Q: What does HSE06 hybrid DFT give for CoNiP (P4/nmm)?
A: The atomic volume is 10.8 Å^3/atom.

Task: estimate the r2SCAN meta-GGA result for LuBi2O4Cl (P4/mmm).
Answer: atomic volume 16.4 Å^3/atom
When it is measured, the volume is 16.18 Å³/atom (diffraction).

Q: What does DFT (PBEsol) give for Nb2CuSn (P4/mmm)?
A: The atomic volume is 16.7 Å^3/atom.

Q: What does r2SCAN meta-GGA give for La3Ge (I4/mmm)?
A: The atomic volume is 29.3 Å^3/atom.

Task: estimate the PET-OMAD-S (machine-learned potential) result for CuIn2PSe2 (I-4m2) (at 8 GPa).
Answer: atomic volume 22.2 Å^3/atom

Q: What does DFT-LDA give for Br (Fmmm) (at 2 GPa)?
A: The atomic volume is 26.9 Å^3/atom.
As measured, Br (Cmce) at ambient pressure has a volume of 32.99 Å³/atom (170 K, diffraction).

Task: estimate the PET-MAD-S 1.6 (machine-learned potential) result for BaPtSi3 (I4mm).
Answer: atomic volume 19.7 Å^3/atom

Task: estimate the r2SCAN-L result for Mg2PtAg (P4/mmm).
Answer: atomic volume 17.0 Å^3/atom

Task: estimate the r2SCAN+D3(BJ)-ATM result for Nb2GaC MAX phase (P63/mmc).
Answer: atomic volume 14.3 Å^3/atom

Task: estimate the PET-OMat-S (machine-learned potential) result for PbSnSeTe (Pmm2).
Answer: atomic volume 31.9 Å^3/atom

Task: estimate the OFR2 result for ZrV4W (F-43m) (at 9 GPa).
Answer: atomic volume 14.4 Å^3/atom

Q: What does HISS give for NiAu2Zn (Fm-3m)?
A: The atomic volume is 14.6 Å^3/atom.

Task: estimate the DFT (PBEsol) result for Zn2SnSiN4 (I-4) (+2% biaxial strain in the (001) plane).
Answer: atomic volume 11.9 Å^3/atom

Q: What does PET-OMAD-S+D3(BJ) (machine-learned potential) give for Cd5Se3Te2 (Imm2)?
A: The atomic volume is 29.4 Å^3/atom.

Q: What does HSE06 hybrid DFT give for BaAl2SiSn (P3m1)?
A: The atomic volume is 27.0 Å^3/atom.

Q: What does HISS+SOC give for NbRu3B (Pm-3m)?
A: The atomic volume is 12.9 Å^3/atom.

Task: estimate the r2SCAN+rVV10 result for BaAgO2 (Cmmm).
Answer: atomic volume 16.5 Å^3/atom

Task: estimate the DFT (PBEsol) result for MgHg2Zn3Se6 (P3m1).
Answer: atomic volume 25.1 Å^3/atom

Task: estimate the r2SCAN meta-GGA result for LaSn (P2_1/m).
Answer: atomic volume 32.3 Å^3/atom

Task: estimate the PET-OMat-S (machine-learned potential) result for TiGaSb (P4/nmm).
Answer: atomic volume 19.4 Å^3/atom

Task: estimate the SCAN+rVV10 result for Ba4H4ICl3 (I4mm).
Answer: atomic volume 24.4 Å^3/atom

Q: What does r2SCAN meta-GGA give for scheelite-type HfSiO4 (I4_1/a) (-2.4% biaxial strain in the (110) plane)?
A: The atomic volume is 9.4 Å^3/atom.
Measurements on unstrained HfSiO4 (I41/amd) find a volume of 10.73 Å³/atom (diffraction).

Task: estimate the r2SCAN meta-GGA result for MoP2 (C2/m) (at 6 GPa).
Answer: atomic volume 14.2 Å^3/atom

Q: What does HSE06+D3(BJ) give for NbTiPtSe6 (P3m1)?
A: The atomic volume is 20.3 Å^3/atom.

Task: estimate the PET-OMAD-S (machine-learned potential) result for Zr3NiO (Cmcm) (+0.75% biaxial strain in the (010) plane).
Answer: atomic volume 15.7 Å^3/atom

Task: estimate the PET-MAD-S 1.6+D3(BJ) (machine-learned potential) result for RaMgPH (P3m1) (-0.5% biaxial strain in the (0001) plane).
Answer: atomic volume 23.0 Å^3/atom

Q: What does DFT (PBEsol) give for Mg2Sn4S5Se (Pmm2)?
A: The atomic volume is 22.4 Å^3/atom.

Q: What does rev-vdW-DF2 give for Pb3MgSnTe5 (R3m)?
A: The atomic volume is 33.8 Å^3/atom.

Task: estimate the r2SCAN+rVV10 result for beta-KrF2 (at 1 GPa).
Answer: atomic volume 18.3 Å^3/atom

Task: estimate the DFT (PBEsol) result for beta-YAl3 (R-3m).
Answer: atomic volume 19.0 Å^3/atom

Task: estimate the HSE06 hybrid DFT result for ScPtPdIn (F-43m) (-2.4% biaxial strain in the (111) plane).
Answer: atomic volume 17.0 Å^3/atom

Q: What does BEEF-vdW give for Ge2N2O (Cmc2_1) (-2% uniaxial strain along [010])?
A: The atomic volume is 14.0 Å^3/atom.
Measurements on unstrained Ge2N2O (Cmc21) find a volume of 13.68 Å³/atom (diffraction).